DFT results

Calculations on RuP3 in P-1 (temperature: 900, doping: 20) with r2SCAN yield an n-type Fermi surface complexity factor Nv*K* at 10²⁰ cm⁻³ and 900 K of 1.3, an n-type power factor anisotropy at 900 K (best-axis peak over worst-axis value at the same doping) of 4.6, a Fermi surface complexity factor at 900 K for a hole concentration of 10²⁰ cm⁻³ of 0.9 and a p-type PF_best/PF_worst at 900 K and the optimal doping for the best axis of 2.4.
Calculations on CaMg2CdS4 in Pmn2_1 with r2SCAN yield a volume per atom of 25.2 Å3/atom.
Calculations on Cs5AuSn4 in P-1 with r2SCAN yield a magnetic moment of 0.00 μ_B/atom.
Calculations on half-Heusler LiMgSb with rev-vdW-DF2 yield a theoretical density of 3.48 g/cm3 and a formation energy with respect to competing phases of -81 meV/atom.
With PBE, we obtain for Li4Mo3O8 in R3m a volume per atom of 9.6 Å3/atom.
With HSE06, we obtain for KAgC2 in P4/mmm a calculated smallest direct band-gap energy Eg,dir of 3.58 eV.
Calculations on Li2GeO3 in Imm2 with r2SCAN yield a magnetic moment of 0.00 μ_B/atom.
Calculations on Rb3PbCr2O4 in P1 with r2SCAN+rVV10 yield an incompressibility of 28 GPa.
With r2SCAN, we obtain for Co2FeInSe4 in I2_12_12_1 a volume per atom of 23.2 Å3/atom.
With r2SCAN, we obtain for LiVO2 in Cm (spin polarisation off) a calculated band gap Eg of 1.08 eV.
Calculations on Co7Ga in Fm-3m with r2SCAN yield a formation enthalpy of 0.00 eV per atom.
Calculations on Na3Cd2IrO6 in C2/m with r2SCAN yield a volume per atom of 12.3 Å3/atom. When it is measured, the volume is 12.34 Å³/atom (diffraction).
Calculations on VO(PO4) in C2 with r2SCAN+rVV10 yield a magnetic moment of 0.00 μ_B/atom.
Calculations on alpha-Ti2O3 with r2SCAN yield a magnetic moment of 0.00 μ_B/atom.
Calculations on Li3AcI6 in C2 with r2SCAN+rVV10 yield a magnetic moment of 0.00 μ_B/atom.
With r2SCAN+U+rVV10, we obtain for Al(OH)3 in C2/m (no spin) a volume per atom of 7.2 Å3/atom. As measured, Al(OH)3 (P21/c) has a volume of 7.54 Å³/atom (diffraction).
Calculations on PtSc2TcO6 in Cmmm with r2SCAN yield a theoretical density of 6.89 g/cm3, a formation energy with respect to competing phases of 289 meV/atom and a cohesive energy Ec of 5.95 eV per atom.
Calculations on Na2CuTaTe4 in I222 with r2SCAN+rVV10 yield a formation enthalpy of -0.51 eV per atom.
Calculations on SrAg2SnSe4 in P3_121 with HSEsol yield a calculated band gap Eg of 1.43 eV.
With r2SCAN, we obtain for Ti2Mn3Si in P6_3/mmc (spin polarisation off) a theoretical density of 6.37 g/cm3, a cohesive energy Ec of 4.25 eV per atom and a Fermi-level density of states of 0.91 per eV per atom.
Calculations on Ag2Cu2O3 in I4_1/amd with r2SCAN yield a modulus of elasticity in shear of 19 GPa and a Young's modulus E of 53 GPa.
Calculations on NaMnO2 in P2_1/m with r2SCAN+U+rVV10 yield a formation enthalpy of -1.99 eV per atom.
With r2SCAN linear response, we obtain for MnCo3C in Pm-3m (transition: Curie) a linear-response Curie–Weiss temperature ΘCW of 1024 K, a linear-response magnon bandwidth W of 554 meV and a spin stiffness D from linear-response theory of 393 meV Å².
With PBE, we obtain for SnSi7 in I-42m a theoretical density of 2.97 g/cm3 and a cohesive energy Ec of 4.32 eV per atom.